DFT results

vanadium selenide (VSe$_2$) [P$\bar{3}$m1, No. 164] was studied in r²SCAN (remark: not the ground state), where its DOS spin polarization near E$_F$ equals 40.12 % and its maximum local spin moment equals 1.143 μB.
α-SbO$_2$ was studied in PBE, where its V/N equals 14 Å^3/atom. Experiment gives it a volume of 12.83 Å³/atom (diffraction).
Within SevenNet-l3i5 (machine-learned potential), the Li-Fe-Tl compound LiFe$_2$Tl [P6$_3$/mmc, No. 194] is found to have a formation energy from the elements of 0.4 eV/atom.
TiWO5 [Pm] (at 5 GPa) was studied in HSE06, where its calculated electronic band gap equals 2.6 eV.
cobalt nickel silicide (CoNi$_3$Si$_8$) [Cmmm, No. 65] ((001) biaxial strain, ε = +1%) was studied in GFN1-xTB (tight binding), where its V/N equals 15 Å^3/atom.
Ru [Im$\bar{3}$m, No. 229] was studied in PBEsol, where its DOS within ~0.2 eV of E$_F$ equals 1.879 states/eV per atom and its average band velocity magnitude at E$_F$ equals 3.839 10⁵ m/s.
Within r²SCAN+D3(BJ), TaHfSi$_2$O$_8$ [C2/m, No. 12] ((100) biaxial strain, ε = -1.5%) (remark: doubtful) is found to have a DOS within ~0.4 eV of E$_F$ of 0.079 states/eV per atom.
Within WC, scandium indium oxide (ScInO$_3$) [R3c, No. 161] (keeping the ScBiO$_3$ lattice) (remark: doubtful) is found to have a directional harmonic mean hole mass ⟨1/m$_h$*⟩⁻¹ of 0.935 m0.
Within r²SCAN, YHF [F$\bar{4}$3m, No. 216] (pressure: 12 GPa) is found to have a V/N of 12 Å^3/atom.
Within PBE, lead hafnium titanium sulfide (Pb$_2$HfTiS$_6$) [Pmm2, No. 25] is found to have a V/N of 26 Å^3/atom.
RuFe [Cmmm] (at 4 GPa) was studied in PBE, where its lattice parameter a equals 2.835 Å, its cell length b equals 4.345 Å, its c lattice constant equals 4.208 Å, its crystallographic density D$_x$ equals 10.05 g/cm³, its mean nearest-neighbour distance equals 2.537 Å and its shortest center-to-vertex distance in the Fe coordination polyhedron equals 2.537 Å.
beryllium zinc hydride (Be$_2$ZnH$_6$) [C222, No. 21] was studied in PBEsol, where its lattice parameter a equals 4.459 Å, its cell length b equals 7.972 Å, its c lattice constant equals 4.897 Å, its crystallographic density D$_x$ equals 1.707 g/cm³ and its mean nearest-neighbour distance equals 1.447 Å.
MoSeTe [R3m, No. 160] was studied in vdW-DF2, where its calculated electronic band gap equals 0.6 eV.
lanthanum yttrium lutetium oxide (LaYLu$_2$O$_6$) [Pm, No. 6] was studied in SevenNet-l3i5 (machine-learned potential), where its bulk elastic modulus equals 134 GPa.
Within PBEsol, Ga4Sb3P [P-43m] (on the lattice of Ga4As3P) is found to have a mean nearest-neighbour distance of 2.353 Å and an average distance from the Sb site to its 4 nearest neighbors of 2.482 Å.
NbAs [I41md] was studied in WC, where its bulk elastic modulus equals 176 GPa. As measured, it has a bulk modulus of 180 GPa (tetragonal, high-pressure XRD).